Computed values

Crystal  Symmetry  Case  expt.  Theory  Result
YCd3  Fm-3m  at 4 GPa  YCd3 (Fm-3m) at ambient pressure: a = 7.412 Å (diffraction)  r²SCAN  a 7.006 Å; crystallographic density Dx 8.232 g/cm3; mean nearest-neighbour distance 3.034 Å; smallest first-neighbour distance of yttrium 3.034 Å; d_max from Y to its first coordination shell 3.034 Å; volume change -5.162 %
ZnCu₂P₂  I4/mmm  -  -  MACE-MPA-0 (machine-learned potential)  heat of formation 0.09 eV atom⁻¹